Computed values

[GGA-PBEsol] Sr2H2ClBr (space group P4mm, No. 99), at p = 4 GPa: calculated band gap = 3.35 eV
[revTPSS] ordered Mg0.5Cd0.25Zn0.25O (space group R3m, No. 160), at p = 4.5 GPa: calculated band gap = 1.45 eV
[vdW-DF-C09] β-H2CdO2: calculated band gap = 1.52 eV [experimental value: H2CdO2 (P-3m1): band gap 4.45 eV (nanostructure, 40 nm, optical absorption)]
[HSE] ordered Sn0.25Ge0.25Si0.5O2 (space group Immm, No. 71), under +4.5% shear between [001] and [100]: calculated band gap = 4.39 eV
[PBE0@PBE] magnesium palladium oxide Mg2Pd3O8 (space group P63mc, No. 186): calculated band gap = 3.21 eV
[PBE0] indium gallium oxide InGaO3 (space group R3c, No. 161), +1.6% (0001) biaxial strain, out-of-plane dimension fixed: calculated band gap = 3.79 eV [experimental value: unstrained InGaO3 (β-Ga2O3 type, C2/m): band gap 3.3 eV (approximate)]
[HSE06@PBE] ordered In0.75Al0.25N (space group Pm, No. 6), ε_biax = +3% in the (001) plane: calculated band gap = 1.10 eV
[GGA-PBE] rock-salt yttrium nitride: calculated band gap = 0.22 eV [experimental value: band gap 1.5 eV]